Zr2NiS4 (space group Cm), under uniaxial strain of -3% in the [010] direction by HSE06 -> computed lowest direct band-gap energy E_dir 0.547 eV
C4H6N4O4 (space group R-3), at a pressure of 4 GPa by HSE06+D3(BJ) -> computed lowest direct band-gap energy E_dir 4.220 eV
Mg7S5SeTe (space group R3m) by PBEsol -> computed lowest direct band-gap energy E_dir 1.263 eV
Pb2Mg2S3Se (space group R3m) by r²SCAN -> computed lowest direct band-gap energy E_dir 1.698 eV
Cs4Au2AsP (space group Amm2), under uniaxial strain of -2.4% in the [100] direction by r²SCAN -> computed lowest direct band-gap energy E_dir 1.112 eV
TlPbI3 (space group Pnma) by SCAN+rVV10 -> computed lowest direct band-gap energy E_dir 2.672 eV; vs expt.: TlPbI3 (Cmcm): band gap 2.23 eV (powder, 295 K, diffuse reflectance)
In5Ga3S8 (space group Pm) by evGW@r²SCAN -> computed lowest direct band-gap energy E_dir 2.566 eV
Sr5CaO6 (space group C2/m), (010) biaxial strain, ε_∥ = -3%, ε_⊥ = 0 by HSE06 -> computed lowest direct band-gap energy E_dir 4.825 eV, strain energy 24.16 meV per atom, mean in-plane stress (negative in compression) -8.049 GPa
C5H5Br5 (space group P21/c), at a pressure of 4 GPa by PBEsol0 -> computed lowest direct band-gap energy E_dir 5.374 eV
Zr2SnSSe5 (space group Cm), (001) biaxial strain, ε_∥ = +1.6%, ε_⊥ = 0 by r²SCANh -> computed lowest direct band-gap energy E_dir 1.059 eV
CH4N2Se (space group Pmc21) by HSE06+D3 -> computed lowest direct band-gap energy E_dir 4.034 eV, m_h* (harmonic average over directions) 1.133 mₑ
C9H6FNO3Se (space group P-1), on the lattice of C9H6FNO3S by TASK -> computed lowest direct band-gap energy E_dir 3.738 eV
K3AsP2 (space group C2/c) by HSE06 -> computed lowest direct band-gap energy E_dir 1.216 eV
LaTlSe2 (space group R-3m) by LDA -> computed lowest direct band-gap energy E_dir 1.834 eV
InAl5As5Sb (space group Cm), +0.8% uniaxial strain along [010] by r²SCAN -> computed lowest direct band-gap energy E_dir 1.489 eV
MgSn2S2Se (space group I4mm) by M06-2X -> computed lowest direct band-gap energy E_dir 2.573 eV
YTlSe2 (space group R-3m), on the lattice of ScTlSe2 by HSE06 -> computed lowest direct band-gap energy E_dir 2.714 eV
Ga4Al3P6As (space group R3m), (10-10) biaxial strain, ε_∥ = +1%, ε_⊥ = 0 by HSE06 -> computed lowest direct band-gap energy E_dir 2.433 eV
C6H12N2Te4 (space group P-1) by r²SCAN+rVV10 -> computed lowest direct band-gap energy E_dir 1.129 eV
K2NiF4-type strontium orthotitanate, ε_biax = +1.5% in the (001) plane by GW (G₀W₀@PBE) -> computed lowest direct band-gap energy E_dir 3.925 eV
BeAg2GeTe3S (space group P1), keeping the BeAg2SnTe3S lattice by HSE06 -> computed lowest direct band-gap energy E_dir 1.358 eV, median energy of optical transitions 4.735 eV
ZrHf2GeO8 (space group Cm) by rSCAN -> computed lowest direct band-gap energy E_dir 4.493 eV
C6H12N2S4 (space group P-1), at a pressure of 1 GPa by HISS -> computed lowest direct band-gap energy E_dir 1.479 eV
Hg3SbI3 (space group Pm) by HSE06 -> computed lowest direct band-gap energy E_dir 0.973 eV, m_h* (harmonic average over directions) 0.141 mₑ